First-principles data

optPBE-vdW predicts that a neutral Ga_Se center (site 2 of 3) in Ga₈TeSe₃S₄ (Pm) (32 atoms per supercell, pure elements as reference) (remark: doubtful: it includes the strain energy of another functional's geometry) has a formation energy of 2.9 eV. HSE06 predicts that Al substituting for In in wurtzite InAs (P63mc) (1 in 18) has a calculated largest gap near EF of 0.531 eV and a calculated gap between the highest occupied and lowest unoccupied levels of 0.531 eV. Experimentally, InAs (wurtzite, P63mc) has a band gap of 0.44 eV (nanostructure, 300 K, polarized photocurrent spectroscopy). HSE06 predicts that a neutral V_Ca center in Ru₂CaC₂ (I4/mmm) (25 atoms per supercell) has an electronic density of states near the Fermi level (within about 0.4 eV) of 0.303 states/eV per atom. r2SCAN+SOC predicts that a neutral Ti_Ge center (next to 5 Ge, 2 Mo and 3 Ti) in Mo₂TiGe₆ (C222) (36 atoms per supercell) has an electronic density of states near the Fermi level (within about 0.4 eV) of 0.374 states/eV per atom. HSE06 predicts that AlV₄Se₈ (F4̄3m) has a maximum local spin moment of 1.493 μB. r²SCAN predicts that NbK₃SeTe₃ (R3m) has an a-axis length of 12.20 angstrom and a cell parameter along the c axis of 7.076 angstrom. r²SCAN gives the (110) surface of InSn3Se4 (P4/mmm) (14.8 Å film) a mean nearest-neighbor separation of 2.844 angstrom, a slab thickness between the outermost nuclei of 11.83 angstrom and a shortest interatomic contact of 2.777 angstrom. r²SCAN predicts that an Ir_Rh center (11-fold site) in Rh₅TiAs (P4/mmm) (1-in-20 replacement) has an electronic density of states near the Fermi level (within about 0.4 eV) of 0.735 states/eV per atom. PET-OMat-S (machine-learned potential) gives a neutral V_Hf center in Pd₉NbHf₂ (P4/mmm) (24 atoms per supercell, pure elements as reference) a formation energy of 2.9 eV. LDA gives a neutral Se vacancy (site 4 of 4) in Sc2GeSe4 (R3m) (28-atom cell, from the pure elements) (remark: doubtful: it includes the strain energy of another functional's geometry) a formation energy of 3.8 eV. LDA gives a (110)-oriented ordered Ga₀.₅Al₀.₅Sb surface (I4̄2d) (4.3 Å thin film) an ionization energy of 5.2 eV. WC predicts that delafossite CoPdO₂ has an electronic density of states near the Fermi level (within about 0.4 eV) of 0.331 states/eV per atom. r²SCAN predicts that a neutral Mo_Nb center (8-fold site) in AgRu₄MoNb₂ (P4/mmm) (32 atoms per supercell) has an electronic density of states near the Fermi level (within about 0.4 eV) of 0.691 states/eV per atom. r²SCAN gives Y4Au2InGa (C2/m) a calculated E_gap of 0.0 eV. PBEsol gives a neutral Hᵢ center in Ge₄Si₃ (I4̄m2) (28 atoms per supercell) a calculated gap between the highest occupied and lowest unoccupied levels of 0.000 eV. SG4 predicts that InZnRh₄Sc₂ (C2/m) has an electronic density of states near the Fermi level (within about 0.4 eV) of 0.370 states/eV per atom. r2SCAN+rVV10 predicts that Mo₃TaSe₈ (Pm) has a cell volume per atom of 21 Å³ per atom. r²SCAN gives a B_C center in W₂HfC₂ (R3̄m) (1-in-14 replacement) an electronic density of states near the Fermi level (within about 0.4 eV) of 0.401 states/eV per atom. N12-SX predicts that a (110)-oriented SrBaSi surface (F4̄3m) (13.6 Å thin film) has a calculated E_gap of 0.4 eV. PBEsol predicts that a (101)-oriented PdGd₂BaO₅ surface (P4/mbm) (8.7 Å thin film) has a specific surface energy of 1.3 J m-2. TM gives AlScY₂N₄ (I4̄) (remark: doubtful: it includes the strain energy of another functional's geometry) a ΔHf of -1.4 eV per atom. r²SCAN predicts that an As_Se center in HgAg₂SiS₂Se₂ (C2) (1-in-8 replacement) has an a-axis length of 12.99 angstrom, a length of lattice vector b of 5.688 angstrom, a cell parameter along the c axis of 5.726 angstrom, a mean separation between the doped site and its nearest neighbour (NN) of 2.355 angstrom and a volume change per atom of -0.308 %. r²SCAN predicts that a (001)-oriented Zn₄Ni₂Y surface (P4₂/mnm) (10.1 Å thin film) has an electron work function of 4.2 eV. HSE12 gives a (001)-oriented AgMgF₄ surface (P2₁/c) (5.4 Å thin film) an electronic density of states near the Fermi level (within about 0.2 eV) of 0.527 states/eV per atom. r²SCAN gives a neutral Pt vacancy in BaPtSn3 (I4mm) (25-atom cell) an electronic density of states near the Fermi level (within about 0.4 eV) of 0.352 states/eV per atom. PBEsol+SOC predicts that a (100)-oriented FeYB surface (P4/nmm) (7.0 Å thin film) has an electronic density of states near the Fermi level (within about 0.2 eV) of 0.951 states/eV per atom, a maximum local spin moment of 0.462 μB and a max. abs. orbital moment on a single atom of 0.031 μB. LDA predicts that Ag₄Pd₅ (I4/mmm) has an electronic density of states near the Fermi level (within about 0.2 eV) of 0.551 states/eV per atom. PBEsol gives a (100)-oriented BiScO₃ surface (Pnma) (5.8 Å thin film) an electron affinity χ of 3.0 eV. r²SCAN predicts that the (100) surface of W5Cr (C2/m) (9.3 Å film) has a mean nearest-neighbor separation of 2.592 angstrom, a slab thickness between the outermost nuclei of 7.482 angstrom and a shortest interatomic contact of 2.506 angstrom. optB88-vdW gives a (112̄0)-oriented GaInPdBa surface (R3m) (6.7 Å thin film) an electron work function of 2.6 eV. HSE06 gives a neutral Sbᵢ center in Ga₆In₂As₃Sb₅ (Fmm2) (32 atoms per supercell, pure elements as reference) (remark: doubtful: it includes the strain energy of another functional's geometry) a formation energy of 3.5 eV. HSE06 gives Sc₃LuC₃ (Cc) a calculated E_gap of 1.1 eV.